DFT-PBEsol run on Ti3NbCo8 in P-4m2, under uniaxial strain of +2% in the [110] direction finished: average transverse strain = -0.603 %
DFT (LDA) run on CsHg4As3 in P4/mmm finished: crystal density = 9.427 g cm⁻³, mean distance to the closest neighbouring atom = 2.876 Å, lattice constant a = 4.728 Å, cell parameter along the c axis = 9.141 Å, mean bond length between the Hg site and its 8 nearest neighbours = 3.042 Å
DFT-PBEsol run on Cu3S2Se in P3m1 (remark: doubtful: it includes the strain energy of another functional's geometry) finished: enthalpy of formation = -0.16 eV per atom
DFT-PBE run on In2GaAlN4 in I-4 finished: enthalpy of formation = -0.36 eV per atom
PET-OMat-S (machine-learned potential) run on RuCoAl2 in Fm-3m, under uniaxial strain of -1.6% in the [111] direction finished: lowest zone-center optical phonon frequency (negative if imaginary) = 209.8 cm-1
DFT-PBE run on CdO in Fm-3m finished: atomic volume = 13.7 Å3/atom [observed: volume 12.94 Å³/atom (diffraction)]
HSE06@PBE run on In3Al3PAs5 in P3m1 finished: theoretical lowest direct band-gap energy E_dir = 1.131 eV
MACE-MPA-0 (machine-learned potential) run on Pb4S3Se in R-3m, ε_biax = -1.5% in the (0001) plane finished: atomic volume = 27.6 Å3/atom
DFT-PBE run on CuInOS in Pmm2 finished: crystal density = 5.284 g cm⁻³, mean distance to the closest neighbouring atom = 2.175 Å, lattice constant a = 3.719 Å, b = 3.824 Å, cell parameter along the c axis = 5.003 Å, mean bond length between the Cu site and its 2 nearest neighbours = 2.197 Å
DFT-PBEsol run on L12 HfRh3, 20 GPa finished: atomic volume = 13.7 Å3/atom [observed: HfRh3 (Pm-3m) at ambient pressure: volume 14.96 Å³/atom (diffraction)]
DFT-PBE run on WSe2, atomically thin sheet, in-plane strain: -1.2%, biaxial finished: E(ε) − E(0) = 4.644 meV atom⁻¹, average in-plane stress σ2D (+ tensile, − compressive) = -1.785 N/m
DFT-PBE run on In2O3 in Pbcn, ε_biax = -1.5% in the (100) plane finished: atomic volume = 12.7 Å3/atom [observed: unstrained In2O3 (R-3c): volume 12.61 Å³/atom (diffraction)]
vdW-DF-cx run on SiGe5N8 in Pm, applied [010]–[001] shear of +2.25% finished: electron band mass = 0.31 mₑ
B3LYP run on MoSeTe in R3m, +2.25% shear strain between [1-100] and [11-20] finished: theoretical lowest direct band-gap energy E_dir = 2.332 eV
rev-vdW-DF2 run on h-BN in P63/mmc, ε_biax = -4.5% in the (0001) plane (remark: doubtful) finished: hole conductivity effective mass (directional harmonic mean) = 0.931 mₑ
DFT (LDA) run on high-temperature tetragonal La2CuO4 finished: near-Fermi-level density of states (DOS, window half-width ≈ 0.2 eV) = 0.174 states/eV per atom
SevenNet-0 (machine-learned potential) run on InGaO3 in Cm finished: enthalpy of formation = -1.61 eV per atom
PET-OMAD-S (machine-learned potential) run on ZnHgTe2 in R3m, (0001) in-plane biaxial strain of +2%, no out-of-plane cell relaxation finished: lowest zone-center optical phonon frequency (negative if imaginary) = 28.00 cm-1
DFT-PBE run on Pd2TeSeS2, sheet, +1% biaxial strain in its plane (remark: doubtful) finished: valence band maximum below the vacuum level = 5.25 eV
MACE-MPA-0 (machine-learned potential) run on Ga2AsSb in P-4m2, at the lattice parameters of In2AsSb finished: modulus of rigidity (Hill average) = 22.46 GPa, E_Hill = 47.85 GPa, c11 = 51.96 GPa, c12 = -1.95 GPa, c13 = 6.72 GPa, c33 = 38.49 GPa
DFT-PBEsol run on Pb5S3Se2 in R-3m, ε_biax = +3% in the (0001) plane finished: lattice constant a = 4.353 Å, cell parameter along the c axis = 49.98 Å, crystal density = 7.838 g cm⁻³, mean distance to the closest neighbouring atom = 3.007 Å, shortest center-to-vertex distance in the Se coordination polyhedron = 3.059 Å, longest Se bond length in the first coordination shell = 3.062 Å
revPBE+D3(BJ) run on wurtzite AlSb in P63mc finished: c33 = 122.5 GPa, c44 = 23.99 GPa, Voigt-Reuss-Hill Poisson ratio ν_VRH = 0.277, empirically predicted hardness HV = 4.593 GPa, longitudinal wave speed cL in a polycrystal = 4.761 km/s, polycrystalline shear wave velocity = 2.645 km/s [observed: AlSb (F-43m): longitudinal speed of sound 4.85 km/s (298 K), transverse speed of sound 2.84 km/s; AlSb (zincblende, F-43m): Poisson's ratio 0.33, Knoop hardness 413 kgf/mm² (300 K)]
DFT-r2SCAN run on Ti2CN in P4/mmm, under uniaxial strain of +2% in the [100] direction finished: atomic volume = 9.9 Å3/atom
PBE+D3(BJ) run on P2Se3 in P21/c finished: enthalpy of formation = 0.07 eV per atom
PBE+D3(BJ) run on alpha-NaAlO2 finished: electron band mass = 0.39 mₑ
DFT-PBE run on GeSiC2 in R3m, ε_biax = +0.5% in the (11-20) plane finished: theoretical E_gap = 1.39 eV
DFT-r2SCAN run on B2 CoFe (remark: doubtful: it includes the strain energy of another functional's geometry) finished: enthalpy of formation = -0.22 eV per atom
DFT-HSE06 run on K2LiVS4 in Fddd finished: theoretical lowest direct band-gap energy E_dir = 2.592 eV
DFT-PBEsol run on Mg2ZnSe2Te in Immm finished: atomic volume = 21.3 Å3/atom
PET-OMat-S (machine-learned potential) run on HfZrSi4 in F222 finished: atomic volume = 16.5 Å3/atom
DFT-PBEsol run on MnNbAs2 in P-3m1, ε_biax = +1% in the (0001) plane finished: near-Fermi-level density of states (DOS, window half-width ≈ 0.2 eV) = 0.651 states/eV per atom, mean magnitude of the group velocity on the Fermi surface = 2.998 10⁵ m/s, spin polarisation near the Fermi level = -22.71 %, largest local spin magnetic moment μ_spin = 2.238 μ_B, E(ε) − E(0) = 1.269 meV atom⁻¹, direction-averaged in-plane stress σip (positive for tension) = 1.180 GPa
DFT-PBE run on Ta2W2Mo in Fmm2, under uniaxial strain of -1.6% in the [001] direction finished: theoretical E_gap = 0.00 eV